First-principles data

formula & symmetry & system & method & remark & computed band-gap energy [eV] & experiment \\
\hline
Sr$_{5}$Bi$_{2}$Sb$_{2}$ & No. 64 & - & HSE06 & - & 0.3 & - \\
Cd$_{2}$Sn$_{3}$S$_{8}$ & No. 166 & - & HSE06+D3 & - & 1.7 & - \\
Re5RuN2 & Pmc21 & - & r2SCAN & - & 0.0 & - \\
KSrSiTe$_{3}$ & No. 12 & - & evGW0 & - & 3.7 & - \\
ScRh$_{3}$Ga$_{2}$ & No. 164 & - & r2SCAN & - & 0.0 & - \\
AlVMoO7 & P-1 & - & r2SCAN & - & 3.3 & - \\
LaLuSiO$_{5}$ & No. 14 & - & r2SCAN & - & 5.0 & - \\
Ca$_{4}$H$_{5}$(NH)(NH$_{2}$) & No. 12 & - & DD-r2SCANH & - & 4.5 & - \\
Sm$_{6}$MoO$_{12}$ & No. 148 & - & HSE06 & 4f levels left out & 3.5 & - \\
BaNbF6 & R-3, #148 & - & HSE06 & - & 2.2 & - \\
K2Si4O9 & P63/m & - & HSE06 & - & 6.7 & - \\
Zn$_{2}$PdRe$_{2}$TeO$_{14}$ & No. 163 & - & HSE06 & - & 3.6 & - \\
CsZnI3 & Cmc21 & - & HSE06 & - & 4.1 & - \\
MoTe2O7 & P-1 & - & HSE06 & - & 4.0 & - \\
BaAg$_{2}$SiSe$_{4}$ & No. 121 & - & DD-RSH-CAM with spin-orbit coupling & - & 1.7 & band gap = 1.83 eV (tetragonal) \\
Hf4Al3Ge5 & Pmm2 & - & r2SCAN & - & 0.0 & - \\
CsGaRhRuO$_{6}$ & No. 20 & - & HSE06 & - & 1.8 & - \\
Li$_{2}$In$_{3}$GaAs$_{2}$Te$_{2}$Se$_{2}$ & No. 115 & - & HSE06 & - & 0.9 & - \\
columbite titanium dioxide & - & - & r2SCAN+U+rVV10 & - & 3.2 & TiO2 (Pbcn): optical gap = 3.18 eV (nanostructure, roughly, taken as an indirect gap, at an unstated temperature, by EELS and diffuse reflectance, on a nanocrystalline powder) \\
SrPbTe$_{2}$ & No. 141 & - & HSE06 & - & 2.0 & - \\
BiAs3O9 & P-3m1 & - & HSE06 & - & 4.5 & - \\
Hf2TaCl & R-3m & - & r2SCAN+rVV10 & - & 0.0 & - \\
CuAl$_{3}$O$_{6}$ & No. 146 & - & HSE06 & - & 2.7 & - \\
MnU$_{4}$N$_{8}$ & No. 139 & - & HSE06 & - & 0.2 & - \\
Mg2ScSbO6 & R-3 & - & HSE06 & - & 5.8 & - \\
Ag$_{2}$MgSiS$_{4}$ & No. 82 & - & r2SCAN & - & 2.3 & - \\
KCaY(PO$_{4}$)$_{2}$ & No. 172 & - & HSE06 & - & 6.7 & - \\
Bi$_{2}$(SO$_{3}$)(SO$_{4}$)$_{2}$ & No. 9 & - & r2SCAN & - & 4.3 & - \\
Hg$_{2}$Cd$_{2}$TeSe$_{3}$ & No. 115 & - & HSE06 & - & 0.6 & - \\
TcSi$_{23}$O$_{47}$F & No. 1 & - & r2SCAN & - & 1.8 & - \\
Pd$_{15}$As$_{2}$ & No. 2 & NM calculation & r2SCAN & - & 0.0 & - \\
KNaBa$_{7}$Al$_{12}$O$_{24}$Te & No. 160 & - & DD-r2SCANH with spin-orbit coupling & - & 2.4 & - \\